First-principles data

Task: estimate the r2SCAN result for rhombohedral hafnium tungsten carbide (Hf3WC4) in R-3m.
Answer: formation enthalpy -0.79 eV atom⁻¹

Task: estimate the r2SCAN result for Cs2Zr9Ru12Al5Sb2 in P-4m2.
Answer: net magnetization 0.00 μB/atom

Q: What does r2SCAN give for orthorhombic Rb2SiO3 (rubidium metasilicate) in Cmcm?
A: The net magnetization is 0.00 μB/atom.

Q: What does r2SCAN give for the (131) surface of RuIrSn8 in C222?
A: The specific surface energy is 0.76 J/m².

Task: estimate the r2SCAN result for triclinic La-Ru-Ga compound La2Ru2Ga3 in P-1.
Answer: formation enthalpy -0.57 eV atom⁻¹

Task: estimate the HSE06+D3 result for Be5SeS4 in R3m.
Answer: calculated bandgap 3.72 eV

Task: estimate the r2SCAN+rVV10 result for monoclinic silver zinc gallium telluride (AgZnGaTe3) in Cm.
Answer: net magnetization 0.00 μB/atom

Task: estimate the r2SCAN result for cubic Y2Si2O7 (yttrium disilicate) in Fd-3m.
Answer: bulk modulus B 244 GPa
Measurements on Y2Si2O7 (γ, P21/c) find a bulk modulus of 112 GPa (ceramic).

Task: estimate the PBEsol result for Re2B3 in P-3m1.
Answer: formation enthalpy -0.42 eV atom⁻¹

Q: What does r2SCAN give for the orthorhombic Gd-Al compound GdAl (110) surface in Pbcm?
A: The work function Φ is 3.15 eV.

Q: What does r2SCAN give for trigonal Mg2BeAsBrCl2 in P-3m1?
A: The calculated bandgap is 1.81 eV.

Q: What does r2SCAN+rVV10 give for orthorhombic Na2SbOF5 in Pmn21?
A: The modulus of elasticity in shear is 12 GPa and the modulus of elasticity is 34 GPa.

Q: What does r2SCAN+D4 give for a neutral N vacancy in Li2ThN2 in P-3m1 (N-rich)?
A: The E_form is 4.55 eV.

Q: What does HSE06 give for PbO in P42/mcm?
A: The calculated minimum direct band gap is 1.08 eV.
In experiments on PbO (P4/nmm), the smallest direct gap is 2.84 eV (300 K, optical absorption).

Task: estimate the QSGW with the vertex result for KPb2BiSe2S2 in C2/m.
Answer: Eg (QSGW with vertex corrections) 1.65 eV and vertex-corrected QSGW direct band gap 1.77 eV

Task: estimate the HSE06 result for triclinic Li2H4TeO6 in P1.
Answer: calculated minimum direct band gap 5.24 eV